{"formula": "YPt2Al3", "sg": "P6/mmm, no. 191", "xc": "TPSS", "heat of formation [eV per atom]": -0.99}
{"formula": "Na2TlNbO4", "sg": "I-42m, no. 121", "case": "-2% biaxial strain in the (001) plane", "xc": "MACE-MPA-0 (machine-learned potential)", "remark": "doubtful: it relaxed to a cell whose proportions differ from the given one's by over 8%", "strain energy per atom [meV per atom]": 0.592, "average in-plane stress (tensile positive) [GPa]": -0.378}
{"formula": "Gd3ScO", "sg": "Pm-3m, no. 221", "xc": "AM05+U", "remark": "not the ground state", "elastic constant C44 [GPa]": 51.80, "maximum local spin moment [μ_B]": 7.007, "Poisson's ratio (Voigt–Reuss–Hill average)": 0.256, "polycrystalline longitudinal elastic wave velocity v_l [km/s]": 3.960, "polycrystalline shear wave velocity [km/s]": 2.268, "Debye temperature from elastic constants [K]": 263.6}
{"formula": "Pb5SnTe6", "sg": "P-3m1", "xc": "PBEsol", "calculated E_gap [eV]": 0.49}
{"formula": "C6H4ClNO2", "sg": "P1", "case": "at 4 GPa", "xc": "r2SCAN+D3(BJ)", "calculated E_gap [eV]": 3.03}
{"formula": "V4Co4SiGe3", "sg": "P-43m, no. 215", "xc": "LDA", "m_e* [m0]": 0.35}
{"formula": "TiIrBi", "sg": "F-43m, no. 216", "xc": "RPA@r2SCAN", "heat of formation [eV per atom]": -0.51}
{"formula": "GaNbO4", "sg": "I4_1md, no. 109", "xc": "TASK", "calculated minimum vertical band gap [eV]": 2.937}
{"formula": "GaAlAsSb", "sg": "P3m1, no. 156", "xc": "PBEsol", "incompressibility [GPa]": 61}
{"formula": "Ca2PtIn", "sg": "P4/mmm, no. 123", "xc": "TPSS", "electronic density of states near the Fermi level (within about 0.2 eV) [states/eV per atom]": 0.497}
{"formula": "MgCdTe2", "sg": "Pm, no. 6", "xc": "TM", "heat of formation [eV per atom]": -0.54}
{"formula": "Ba2ZnGe", "sg": "Amm2, no. 38", "xc": "PBEsol", "lowest zone-centre optic mode frequency (negative when imaginary) [cm^-1]": 57.35}
{"formula": "AgYSn2", "sg": "P4/mmm", "case": "on the lattice of MgYSn2", "xc": "r2SCAN", "remark": "doubtful", "Fermi-surface average of v_F [10⁵ m/s]": 6.825}
{"formula": "Ag2AsPN4", "sg": "I-4, no. 82", "xc": "LDA", "remark": "doubtful: it includes the strain energy of another functional's geometry", "enthalpy of mixing ΔH_mix from the I-42d end members AgPN2 and AgAsN2 [meV per atom]": 4.294}
{"formula": "SrIn2O4", "sg": "Pnma, no. 62", "case": "-1% biaxial strain in the (010) plane", "xc": "r2SCAN", "low-frequency dielectric constant": 12.9, "experimental value": "unstrained SrIn2O4 (Pnma): static permittivity = 11.2 (polycrystal, infrared reflectivity)"}
{"formula": "AgCu2PS4", "sg": "Pmn2_1, no. 31", "case": "+1.6% uniaxial strain along [010]", "xc": "r2SCANh", "calculated minimum vertical band gap [eV]": 2.369}
{"formula": "Mg2AuIn", "sg": "Cmmm, no. 65", "xc": "PET-OMat-S (machine-learned potential)", "Voigt–Reuss–Hill shear modulus [GPa]": 18.72, "polycrystalline Young's modulus (Hill) [GPa]": 50.93, "Poisson's ratio (Voigt–Reuss–Hill average)": 0.360, "polycrystalline longitudinal elastic wave velocity v_l [km/s]": 3.402, "polycrystalline shear wave velocity [km/s]": 1.589, "Debye temperature from elastic constants [K]": 195.7}
{"formula": "TiHfAu", "sg": "P-3m1", "xc": "r2SCAN", "electronic density of states near the Fermi level (within about 0.2 eV) [states/eV per atom]": 1.012, "direction-averaged Drude plasma frequency [eV]": 3.385, "basal-plane Drude plasma energy ħω_p [eV]": 3.455, "Drude plasma frequency for light polarized along c [eV]": 3.240, "bulk resistivity × MFP, directional mean [10⁻¹⁶ Ω m²]": 13.02, "ρλ perpendicular to the c-axis [10⁻¹⁶ Ω m²]": 12.62}
{"formula": "RaBaSe2", "sg": "R-3m, no. 166", "xc": "HSE06", "lowest zone-centre optic mode frequency (negative when imaginary) [cm^-1]": 61.05}
{"formula": "Al3BP3Sb", "sg": "Amm2", "xc": "AM05", "remark": "doubtful", "mean clamped-ion dielectric constant": 9.978, "mean long-wavelength refractive index": 3.159}
{"formula": "Y3LuNi4Sb4", "sg": "P-43m, no. 215", "xc": "r2SCAN", "crystallographic density D_x [g/cc]": 7.709, "mean nearest-neighbor separation [Å]": 2.721, "cell length a [Å]": 6.305, "avg. distance from Y to its 4 NNs [Å]": 2.739, "avg. distance from Lu to its 4 NNs [Å]": 2.703}
{"formula": "CuGa3P2Se2", "sg": "P-4m2", "xc": "SG4", "Debye temperature from elastic constants [K]": 335.8}
{"formula": "Ti2SiGe", "sg": "Pm, no. 6", "xc": "PET-MAD-S 1.6 (machine-learned potential)", "highest Γ-point phonon frequency of the simulation cell [cm^-1]": 387.3, "enthalpy of mixing ΔH_mix from the Cmcm end members TiSi and TiGe [meV per atom]": 13.93}
{"formula": "CdZn3Se2Te2", "sg": "Cm, no. 8", "case": "+1.2% biaxial strain in the (001) plane", "xc": "r2SCAN", "average volume per atom [A^3/atom]": 27.5}
{"formula": "Bi4TeSe5", "sg": "Cm, no. 8", "xc": "BEEF-vdW", "average volume per atom [A^3/atom]": 32.9}
{"formula": "KSrRhF6", "sg": "P312", "case": "+0.5% biaxial strain in the (11-20) plane", "xc": "r2SCAN", "strain energy per atom [meV per atom]": 0.146, "average in-plane stress (tensile positive) [GPa]": 0.282}
{"formula": "LiTaIrAl", "sg": "F-43m", "xc": "PBEsol", "calculated E_gap [eV]": 0.43}
{"formula": "TeSe3O12", "sg": "P2, no. 3", "case": "+3% shear strain between [001] and [010]", "xc": "HSE06", "calculated minimum vertical band gap [eV]": 2.811}
{"formula": "Zr4WCr", "sg": "P4/mmm, no. 123", "case": "on the lattice of Ta4WCr", "xc": "r2SCAN", "remark": "doubtful", "net spin moment [μB/atom]": 0.20}
{"formula": "Cd2GeSe4", "sg": "I-42m, no. 121", "xc": "r2SCAN+D3(BJ)-ATM", "m_e* [m0]": 0.19}
{"formula": "TaAlB", "sg": "Cmcm, no. 63", "xc": "PBEsol", "room-temperature resistivity [μΩ·cm]": 16.9}
{"formula": "PbMg4Te2Se3", "sg": "Cm, no. 8", "xc": "HSEsol+SOC", "remark": "doubtful", "m_e* [m0]": 0.91}